GAM run on C12H8O2S (C2/c), at 1.5 GPa finished: orientationally averaged effective hole mass (harmonic average) = 2.618 m_0
DFT (LDA) run on MgCdSTe (R3m) finished: conduction-band effective mass = 0.13 m_0
BEEF-vdW run on PtNi (R-3m), ferromagnetic (10-11) sheets with alternating magnetization finished: density of states N(E) averaged over approximately E_F ± 0.4 eV = 1.841 states/eV per atom, largest atomic spin magnetic moment = 0.287 μ_B [lab value: Ni0.5Pt0.5 (alloy, Fm-3m): ordered moment 0.28 μB (for Ni, magnetic diffuse neutron scattering)]
rVV10 run on C12H10Cl2ZnN2O4 (P-1), [100] axis strained uniaxially by -1.5% (remark: doubtful: the cell isn't fully relaxed) finished: average volume per atom = 10.3 Å^3/atom
DFT-PBEsol run on Ni4Cu5Al3 (P3m1) finished: formation energy per atom = -0.29 eV atom⁻¹
LDA+U run on WSO6, sheet finished: density of states N(E) averaged over approximately E_F ± 0.2 eV = 0.213 states/eV per atom
PET-MAD-S 1.6+D3(BJ) (machine-learned potential) run on RuIn3 (P4_2/mnm), (110)-plane biaxial strain: +0.75% finished: average volume per atom = 22.2 Å^3/atom
rev-vdW-DF2 run on GePbC2 (P3m1) finished: average volume per atom = 15.5 Å^3/atom
DFT-PBEsol run on Ni4Pd3In3 (P2/m) finished: K_0 = 139 GPa
DFT-r2SCAN run on Co4PtNi4 (I4/mmm), [100] axis strained uniaxially by -2.4% finished: lattice constant c = 3.621 Å, volumetric mass density = 11.07 g/cm^3, average nearest-neighbor distance = 2.391 Å, shortest Ni–neighbor distance in the first coordination shell = 2.414 Å, maximum first-shell bond length around nickel = 2.596 Å, mean strain normal to the load axis = 0.699 %
DFT-PBEsol run on Zr2Ga3 (Cmcm) finished: average volume per atom = 17.9 Å^3/atom [lab value: Zr2Ga3 (Fdd2): volume 17.85 Å³/atom (diffraction)]
PET-OMat-S+D3(BJ) (machine-learned potential) run on SbSc3Se6 (P2_1/m) finished: formation energy per atom = -1.32 eV atom⁻¹